DFT results

Within r2SCAN+rVV10, CoAuAgIn (I-4m2) is found to have a DOS within ~0.4 eV of E<sub>F</sub> of 0.372 states/eV per atom and a highest spin magnetic moment among all atomic sites of 1.919 Bohr magnetons.

ZrPt<sub>2</sub>In (P4<sub>2</sub>/mmc) was studied in r2SCAN+SOC, where its DOS within ~0.4 eV of E<sub>F</sub> equals 0.577 states/eV per atom.

Within SCAN, HfTi<sub>2</sub>Si<sub>3</sub> (C2/c) is found to have a DOS within ~0.4 eV of E<sub>F</sub> of 0.393 states/eV per atom.

Within LDA, W2CoIr (Pmma) (-2.25% biaxial strain in the (010) plane) is found to have a DOS within ~0.4 eV of E<sub>F</sub> of 0.768 states/eV per atom.

Pt<sub>4</sub>S<sub>5</sub>Te<sub>3</sub> (Pm) (sheared by +3% between the [100] and [010] axes) was studied in MS0, where its DOS within ~0.4 eV of E<sub>F</sub> equals 0.222 states/eV per atom.

Within PBEsol, BaSrCo4P8 (P4/mmm) (at 3 GPa) is found to have a DOS within ~0.4 eV of E<sub>F</sub> of 0.556 states/eV per atom.

Within rev-vdW-DF2, Ge<sub>5</sub>Si<sub>7</sub>C<sub>4</sub> (Pm) (at 10 GPa) is found to have a DOS within ~0.4 eV of E<sub>F</sub> of 0.106 states/eV per atom.

fct PtFe ((001) in-plane biaxial strain of -0.8%) was studied in PBEsol (remark: not the ground state), where its DOS within ~0.4 eV of E<sub>F</sub> equals 1.104 states/eV per atom, its highest spin magnetic moment among all atomic sites equals 2.866 Bohr magnetons, its E<sub>strain</sub> equals 2.131 meV per atom and its direction-averaged in-plane stress σ<sub>ip</sub> (positive for tension) equals -2.749 GPa. Experimentally, PtFe (P4/mmm) has an ordered moment of 2.8 μB (for Fe, by neutron diffraction, on a bulk sample).

Tl<sub>2</sub>CuMnCl<sub>6</sub> (C2/m) (120° magnetic spiral) was studied in r2SCAN, where its DOS within ~0.4 eV of E<sub>F</sub> equals 0.181 states/eV per atom and its highest spin magnetic moment among all atomic sites equals 4.119 Bohr magnetons.

Ti4Ag3Au5 (I4mm) (I4mm order with 60% unlike pairs) was studied in vdW-DF3-opt2, where its DOS within ~0.4 eV of E<sub>F</sub> equals 0.452 states/eV per atom.

Within HSE06, Co<sub>6</sub>IrGe<sub>4</sub> (P3m1) is found to have a DOS within ~0.4 eV of E<sub>F</sub> of 0.299 states/eV per atom, a spin polarisation in the vicinity of the Fermi level of -23.60 % and a highest spin magnetic moment among all atomic sites of 2.281 Bohr magnetons.

Within PBEsol, Sr<sub>4</sub>Ni<sub>3</sub>PdIn<sub>4</sub> (Pm) is found to have a DOS within ~0.4 eV of E<sub>F</sub> of 0.621 states/eV per atom.

Within HSE06+D3(BJ), GeS2 (Pa-3) is found to have a DOS within ~0.4 eV of E<sub>F</sub> of 0.187 states/eV per atom.

ReO3-type iron(III) fluoride (Pm-3m) (90° magnetic spiral) was studied in LDA, where its DOS within ~0.4 eV of E<sub>F</sub> equals 0.514 states/eV per atom, its highest spin magnetic moment among all atomic sites equals 3.312 Bohr magnetons and its energy difference E − E(ferromagnetic start) equals -7.685 meV per Fe atom. Experimentally, FeF3 (pyrochlore, Fd-3m) has an ordered moment of 3.32 μB (for Fe, neutron diffraction).

Within LDA, NbWSe<sub>5</sub> (P2<sub>1</sub>/m) ((100) in-plane biaxial strain of +1.6%) is found to have a DOS within ~0.4 eV of E<sub>F</sub> of 0.218 states/eV per atom.

ErPtSb (P4<sub>2</sub>/mmc) was studied in PBEsol, where its DOS within ~0.4 eV of E<sub>F</sub> equals 1.976 states/eV per atom, its spin polarisation in the vicinity of the Fermi level equals -77.85 %, its highest spin magnetic moment among all atomic sites equals 2.483 Bohr magnetons and its relative energy E<sub>rel</sub> (reference: F-43m ordering) equals 287.4 meV per atom.

MnCoPd<sub>2</sub>Ni<sub>8</sub> (P-1) was studied in PBEsol, where its DOS within ~0.4 eV of E<sub>F</sub> equals 1.342 states/eV per atom, its spin polarisation in the vicinity of the Fermi level equals -48.57 % and its highest spin magnetic moment among all atomic sites equals 3.272 Bohr magnetons.

La<sub>8</sub>Hg<sub>2</sub>Ag (C2/m) was studied in MGGAC, where its DOS within ~0.4 eV of E<sub>F</sub> equals 1.085 states/eV per atom.

HfNb<sub>3</sub>In<sub>2</sub> (P1) ((001) in-plane biaxial strain of -2%) was studied in PBEsol, where its DOS within ~0.4 eV of E<sub>F</sub> equals 0.752 states/eV per atom, its E<sub>strain</sub> equals 10.95 meV per atom and its direction-averaged in-plane stress σ<sub>ip</sub> (positive for tension) equals -4.835 GPa.

Within HSE06, UIr2Si2 (I4/mmm) is found to have a DOS within ~0.4 eV of E<sub>F</sub> of 0.245 states/eV per atom and a highest spin magnetic moment among all atomic sites of 2.158 Bohr magnetons. Experiment gives UIr2Si2 (P4/nmm) an ordered moment of 0.1 μB (for U, neutron diffraction).

Ti<sub>5</sub>CrMn<sub>6</sub> (Immm) (fixed V<sub>5</sub>CrMn<sub>6</sub> cell) was studied in r2SCAN, where its DOS within ~0.4 eV of E<sub>F</sub> equals 0.813 states/eV per atom.

Within r2SCAN, Mg<sub>3</sub>Cu<sub>2</sub>Cd<sub>2</sub>P<sub>4</sub> (P-3m1) (fixed Mg<sub>3</sub>Cu<sub>2</sub>Zn<sub>2</sub>P<sub>4</sub> cell) is found to have a DOS within ~0.4 eV of E<sub>F</sub> of 0.064 states/eV per atom.

MnSn<sub>6</sub> (Cmcm) was studied in SCAN+rVV10, where its DOS within ~0.4 eV of E<sub>F</sub> equals 0.536 states/eV per atom, its spin polarisation in the vicinity of the Fermi level equals -9.67 % and its highest spin magnetic moment among all atomic sites equals 3.910 Bohr magnetons.

Within PBEsol, Ti3ZrBi2P2 (P-6m2) (at 5 GPa) is found to have a DOS within ~0.4 eV of E<sub>F</sub> of 0.488 states/eV per atom.